Simulation summary

Ba10MgMn6O24F2 (P1) by r2SCAN+U → energy of formation -2.55 eV/atom
Sc2ZnAl2 (C2/m) by DFT-r2SCAN → states at the Fermi level 0.60 per eV per atom
Ca3P4O13 (C2/c) by DFT-r2SCAN → bulk over shear modulus 2.53, longitudinal sound speed 6.07 km/s, transverse sound speed 3.09 km/s, mean sound speed 3.46 km/s, Debye temperature 446 K, minimum lattice thermal conductivity 1.3 W/(m K)
BaAl2Te4 (P4/nbm) by r2SCAN+rVV10 → energy above hull 0.0 meV/atom, cohesive energy 3.88 eV/atom, density 4.75 g/cm³, formation energy with spin-orbit coupling -1.052 eV/atom
NaNiCo3O8 (C2/m) by DFT-HSE06 → calculated band gap 2.62 eV
AgCuV2O6 (C2/c) by DFT-r2SCAN → field gradient Vzz (V) -3.41 ×10²¹ V/m², field gradient's asymmetry (V) 0.11, quadrupole coupling size (V) 4.28 MHz, highest NQR line (V) 0.917 MHz
ScTa2Ru2 (Cmcm) by DFT-r2SCAN → states at the Fermi level per eV per atom of its element (Sc 3d) 0.23, states at the Fermi level per eV per atom of its element (Ta 5d) 0.39, states at the Fermi level per eV per atom of its element (Ru 4d) 0.20
Fe2Rh4Ir3 (C2/m) by DFT-r2SCAN → plasma frequency 3.25 eV, rms Fermi velocity 2.60 ×10⁵ m/s, resistivity times mean free path 12.9 ×10⁻¹⁶ Ω m², lowest plasma frequency 2.94 eV, highest plasma frequency 3.69 eV, resistivity times mean free path along best axis 9.89 ×10⁻¹⁶ Ω m²
MgFe2Rh4Al (P4/mmm) by DFT-r2SCAN → reflectance (450 nm) 60 %, reflectance (550 nm) 58 %, reflectance (633 nm) 58 %, reflectance (650 nm) 58 %
rhombohedral Bi (R-3m) by r2SCAN+rVV10 (remark: metallic, and in good metals electrons carry most of the heat) → bulk over shear modulus 2.02, longitudinal sound speed 2.43 km/s, transverse sound speed 1.33 km/s, mean sound speed 1.48 km/s, Debye temperature 134 K, minimum lattice thermal conductivity 0.26 W/(m K); vs lab value: longitudinal speed of sound = 2.18 km/s (plate (bulk) velocity), transverse speed of sound = 1.1 km/s (polycrystal, 293 K), Debye temperature = 120 K (compiled low-temperature limit)
Cs3Ag2InF9 (P-3m1) by DFT-HSE06 → calculated band gap 0.00 eV
Mg2AgSn (P21/m) by DFT-r2SCAN → states at Fermi level with spin-orbit coupling 0.26 per eV per atom
In2TaNb2S6 (R32) by r2SCAN+rVV10 → states at the Fermi level per eV per atom of its element (In 5s) 0.033, states at the Fermi level per eV per atom of its element (In 5p) 0.051, states at the Fermi level per eV per atom of its element (Ta 5d) 0.63, states at the Fermi level per eV per atom of its element (Nb 4d) 0.76, states at the Fermi level per eV per atom of its element (S 3p) 0.073
C14H16N2S2 (P21/c) by r2SCAN+rVV10 → distance to the next valence band 0.00 eV
TlAlTiO4 (Imm2) by DFT-r2SCAN → energy of formation -2.74 eV/atom
As2S3O12 (P21/c) by r2SCAN+rVV10 shifted to the HSE06 gap → refractive index at long wavelengths 1.71, electronic permittivity 2.93, refractive index at 589 nm 1.73, birefringence at long wavelengths 0.018, birefringence at 589 nm 0.021, Abbe number 51